Calculated properties

formula & symmetry & case & functional & volume [Å³ per atom] & experiment \\
\hline
cubic NiHf2 & Fm-3m & - & vdW-DF-C09 & 19.2 & NiHf2 (I4/mcm): volume = 17.95 Å³/atom (diffraction) \\
monoclinic Ag2SbPS4 & C2/m & - & PET-OMAD-S (machine-learned potential) & 18.5 & - \\
trigonal FePd2 & P-3m1 & - & GGA-PBE & 14.5 & - \\
zinc-blende SiGe & F-43m & - & LDA & 20.9 & - \\
monoclinic Ru3RhCo2Al6 & Cm & -1.2% (001) biaxial strain & PET-OMat-S (machine-learned potential) & 12.7 & - \\
CsCl-type YZn & - & - & GGA-PBE & 23.1 & volume = 22.56 Å³/atom (diffraction) \\
rutile GeO2 & P42/mnm & +1% biaxial strain in the (100) plane & r²SCAN & 9.4 & unstrained GeO2 (P42/mnm): volume = 9.23 Å³/atom (diffraction) \\
cristobalite-type BPO4 & I-4 & +1% uniaxial strain along [100] & MACE-MPA-0 (machine-learned potential) & 11.2 & unstrained BPO4 (I-4): volume = 10.38 Å³/atom (diffraction) \\
hexagonal CdHg2 & P6/mmm & - & WC & 23.0 & - \\
CdSnSb2 & I-42d & - & GGA-PBEsol & 34.3 & - \\
tetragonal BaCa2PbO & P4/mmm & +0.5% (100) biaxial strain & GGA-PBE & 27.5 & - \\
hexagonal AgBi2 & P6/mmm & - & GGA-PBE & 28.8 & - \\